Calculated properties

ScAl4N5 (space group I-4m2, no. 119), -2.25% uniaxial strain along [100] / LDA / calculated E_g^dir: 2.407 eV; vs expt.: Al0.8Sc0.2N (alloy, P63mc): band gap 5.0 eV (film, absorption edge from spectroscopic ellipsometry)